Computed values

We ran GGA-PBEsol on trigonal BiLi7Ru (P3m1) and found that its volume is 16 Å^3/atom.
We ran r²SCAN on FeV3N4 (P-6m2) and found that its volume is 8 Å^3/atom.
We ran r²SCAN on cubic AgIrY2 (Fm-3m) and found that its volume is 22 Å^3/atom.
We ran r²SCAN on orthorhombic CaLaO4Y (Pnma) and found that its volume is 15 Å^3/atom.
When orthorhombic MnO3Sr2 (Pnma) is calculated with r2SCAN+U, the volume is 15 Å^3/atom.
When orthorhombic AlAs3In2 (Cmc21) is calculated with r2SCAN+rVV10, the volume is 26 Å^3/atom.
When rhombohedral HgSSeZn (R3m) is calculated with r2SCAN+rVV10, the volume is 24 Å^3/atom.
When monoclinic As4Be2GeSi5 (Cm) is calculated with r²SCAN, the volume is 20 Å^3/atom.
We ran r2SCAN+rVV10 on trigonal Se3Te (P3121) and found that its volume is 29 Å^3/atom.
We ran r2SCAN+rVV10 on Sc8Cu7 (Pm-3m) (no spin) and found that its volume is 18 Å^3/atom.
We ran r²SCAN on trigonal As2F6Hg6S2Sn (P3m1) and found that its volume is 25 Å^3/atom.
When orthorhombic FLiN3Sr2Ta (Pbca) is calculated with r²SCAN, the volume is 15 Å^3/atom.
We ran r²SCAN on trigonal RuSn4Te2 (P-3m1) and found that its volume is 29 Å^3/atom.
We ran r²SCAN on orthorhombic BNb11Si11Ta (Imm2) and found that its volume is 15 Å^3/atom.
When hexagonal Mo3Nb4O14Rb4 (P-6) is calculated with r²SCAN, the volume is 14 Å^3/atom.
We ran r²SCAN on β-mercuric chromate and found that its volume is 15 Å^3/atom.
We ran r²SCAN on Hf (Im-3m) and found that its volume is 22 Å^3/atom. When Hf (P63/mmc) is measured, the volume is 22.35 Å³/atom (diffraction).
We ran r2SCAN+rVV10 on hexagonal GaKZn4 (P-6m2) and found that its volume is 19 Å^3/atom.
We ran r2SCAN+rVV10 on triclinic Al7LiS16V5 (P1) and found that its volume is 18 Å^3/atom.
When orthorhombic GePdS (Pca21) is calculated with r²SCAN, the volume is 17 Å^3/atom.
We ran r²SCAN on tetragonal NiPd4SrZn4 (P4/m) and found that its volume is 16 Å^3/atom.
We ran r²SCAN on monoclinic C3Nb2Th2 (C2/m) and found that its volume is 17 Å^3/atom.
When orthorhombic O5RbSc3 (Cmcm) is calculated with r²SCAN, the volume is 15 Å^3/atom.
We ran r²SCAN on Hf4ZrC4N (C2/m) and found that its volume is 12 Å^3/atom.
When orthorhombic hafnium oxide (HfO2) (Pbca) is calculated with r²SCAN, the volume is 12 Å^3/atom. In the lab, it shows a volume of 11.04 Å³/atom (diffraction).
When monoclinic As3OsPt3Sb3Te2 (P21) is calculated with r2SCAN+rVV10, the volume is 21 Å^3/atom.
When monoclinic C6NaNb8S4 (P2/m) is calculated with r²SCAN, the volume is 14 Å^3/atom.
When trigonal Au2Hf2N (P-3m1) is calculated with r²SCAN, the volume is 16 Å^3/atom.
We ran r²SCAN on PbTiO3 (R-3) and found that its volume is 16 Å^3/atom. As measured, PbTiO3 (P4mm) has a volume of 12.67 Å³/atom (158 K, diffraction).
We ran r²SCAN on rhombohedral Al8LaSr3 (R3m) and found that its volume is 23 Å^3/atom.
We ran r2SCAN+rVV10 on tetragonal InP2Tl (I-42d) and found that its volume is 26 Å^3/atom.
We ran r²SCAN on orthorhombic Ni3Pt7Si (Cmcm) and found that its volume is 14 Å^3/atom.